| crystal | symmetry | case | theory | remark | result | experiment |
|---|---|---|---|---|---|---|
| tetragonal CaFeSn<sub>3</sub>(100) slab | I4mm, no. 107 | 4.7 Å film | GGA-PBEsol | - | density of states within about 0.2 eV of the Fermi level 0.923 states/eV per atom; spin polarisation near the Fermi level -32.28 %; largest spin moment on one atom 2.120 μB | - |
| tetragonal Ag<sub>5</sub>InF<sub>8</sub> | I-4, no. 82 | - | HSEsol | - | calculated widest gap near the Fermi level 1.733 eV; calculated gap between filled and empty levels 1.733 eV | - |
| monoclinic Zr<sub>3</sub>Cr<sub>2</sub>N<sub>5</sub>(100) slab | C2/m, no. 12 | 17.5 Å film | HSE12s | - | work function 4.19 eV | - |
| trigonal Zr<sub>6</sub>N<sub>6</sub>TeS<sub>2</sub> | P-31m, no. 162 | - | r²SCAN+SOC | - | electron effective mass 0.42 electron masses | - |
| CaPdMnGe2 | I-4m2 | (100) surface, 4.1 Å film | r²SCAN | - | density of states within about 0.2 eV of the Fermi level 0.482 states/eV per atom; largest spin moment on one atom 4.208 μB | - |
| orthorhombic CoPd<sub>3</sub>Ni<sub>3</sub>(110) slab | Imm2, no. 44 | 10.6 Å film | GGA-PBEsol | - | density of states within about 0.2 eV of the Fermi level 1.378 states/eV per atom; spin polarisation near the Fermi level -77.12 %; largest spin moment on one atom 2.016 μB | - |
| trigonal Co<sub>2</sub>AlSi<sub>2</sub> | P-3m1, no. 164 | antimony replacing cobalt (Sb<sub>Co</sub>), 1 in 12 | HSE | - | density of states within about 0.4 eV of the Fermi level 0.175 states/eV per atom | - |
| Si7C3 | I-4m2 | neutral Si vacancy (site 2 of 4), 50-atom cell, C-rich | LDA | doubtful: it includes the strain energy of another functional's geometry | formation energy -2.79 eV | - |
| hexagonal titanium aluminum carbide 312 | P6<sub>3</sub>/mmc, no. 194 | germanium replacing carbon (Ge<sub>C</sub>), 1 in 16 | GGA-PBEsol | - | substitution energy 3.82 eV | - |
| Pd2Cu3 | C2/m | neutral Cu vacancy (site 1 of 2), 30-atom cell, Cu-rich | HSE | doubtful: it includes the strain energy of another functional's geometry | formation energy 1.22 eV | - |
| monoclinic Ca<sub>3</sub>Zn<sub>8</sub>In<sub>3</sub> | C2/m, no. 12 | silicon replacing indium (Si<sub>In</sub>) (8-fold site), 1 in 6 | r²SCAN+D3(BJ) | - | substitution energy 0.49 eV | - |
| monoclinic Cu<sub>2</sub>GeO<sub>3</sub>(010) slab | Cc, no. 9 | 10.6 Å film | HSE | - | mean distance to the nearest neighbour 1.789 Å; distance between the film's outermost nuclei 9.595 Å; shortest distance between two atoms 1.688 Å | - |
| orthorhombic uranium monosilicide(010) slab | Pnma, no. 62 | 7.0 Å film | LDA | - | density of states within about 0.2 eV of the Fermi level 2.410 states/eV per atom; spin polarisation near the Fermi level 10.45 %; largest spin moment on one atom 0.458 μB | - |
| monoclinic Li<sub>2</sub>CuRhO<sub>4</sub> | P2/m, no. 10 | - | HSE | doubtful | largest spin moment on one atom 0.582 μB | - |
| Sc3NiAl5 | P-62m | - | SevenNet-l3i5 (machine-learned potential) | without LO-TO splitting | highest zone-center phonon 319 cm⁻¹ | - |
| tetragonal TiCuGeSi(100) slab | P4/nmm, no. 129 | 7.2 Å film | HSE | doubtful | density of states within about 0.2 eV of the Fermi level 0.367 states/eV per atom | - |
| trigonal SnB<sub>2</sub>O<sub>3</sub>F<sub>2</sub> | P31m, no. 157 | free-standing 2D crystal, 1 layer | HSE | doubtful | ionization energy 11.46 eV | - |
| trigonal PbAl<sub>2</sub>ZrO<sub>6</sub>(10-10) slab | P-3m1, no. 164 | 6.0 Å film | r²SCAN | - | calculated smallest direct gap 2.618 eV | - |
| hexagonal KCuTe | P6<sub>3</sub>/mmc, no. 194 | neutral vacancy on the copper sublattice (V<sub>Cu</sub>), 24-atom cell | r²SCAN+D3(BJ)-ATM | doubtful | net spin moment of the cell 0.001 μB; largest spin moment on one atom 0.000 μB | - |
| rhombohedral perovskite LaCuO<sub>3</sub> | - | hafnium replacing copper (Hf<sub>Cu</sub>), 1 in 8 | r²SCAN+SOC | - | density of states within about 0.4 eV of the Fermi level 0.251 states/eV per atom | - |
| orthorhombic PtAg<sub>2</sub>Cu<sub>3</sub> | Pmmm, no. 47 | cadmium replacing silver (Cd<sub>Ag</sub>), 1 in 12 | r²SCAN+D3(BJ) | - | density of states within about 0.4 eV of the Fermi level 0.306 states/eV per atom | - |
| orthorhombic Pd<sub>3</sub>NiZn<sub>2</sub> | Cmmm, no. 65 | - | GGA-PBEsol | without LO-TO splitting | highest zone-center phonon 235 cm⁻¹ | - |
| CsHgAlF6 | P312 | neutral F interstitial, 27-atom cell | GGA-PBEsol | doubtful | net spin moment of the cell 0.311 μB; largest spin moment on one atom 0.247 μB | - |
| tetragonal Mo<sub>2</sub>IrCo | P4/mmm, no. 123 | nickel replacing cobalt (Ni<sub>Co</sub>), 1 in 8 | r²SCAN | - | substitution energy -0.26 eV | - |
| tetragonal Zr<sub>4</sub>Pd<sub>2</sub>BiSb<sub>5</sub> | I-42m, no. 121 | - | HSE | - | calculated band gap 0.00 eV | - |
| Cd3S2Te | P3m1 | neutral Cd-on-Te antisite, 24-atom cell, from the pure elements | r²SCAN+rVV10 | - | formation energy 2.95 eV | - |
| CrTe2I | C2/m | - | MACE-MPA-0+D3(BJ) (machine-learned potential) | doubtful: it relaxed to a cell whose proportions differ from the given one's by over 8% | formation energy -0.36 eV per atom | - |
| wolframite-type MgMoO4 | P2/c | Ru substituting for Mg, 1 in 4 | BLYP | - | calculated widest gap near the Fermi level 1.568 eV; calculated gap between filled and empty levels 0.580 eV | MgMoO4 (C2/m): optical gap 4.97 eV (the energy at which the edge's Urbach tails converge, from 100 to 500 K, by optical absorption, on a single crystal) |
| kesterite copper zinc germanium sulfide | I-4, no. 82 | tantalum replacing copper (Ta<sub>Cu</sub>) (site 1 of 2), 1 in 10 | GGA-PBEsol | - | substitution energy 2.08 eV | - |
| LaSF | P-6m2 | (11-20) surface, 8.2 Å film | r²SCAN | - | electron affinity 3.11 eV | - |
| La6In2NF | Fm-3m | Pb substituting for In, 1 in 8 | MS-PBEl | - | density of states within about 0.4 eV of the Fermi level 0.725 states/eV per atom | - |
| tetragonal Ru<sub>2</sub>Al<sub>3</sub> | I4/mmm, no. 139 | molybdenum replacing ruthenium (Mo<sub>Ru</sub>), 1 in 10 | SevenNet-0 (machine-learned potential) | - | substitution energy 0.88 eV | - |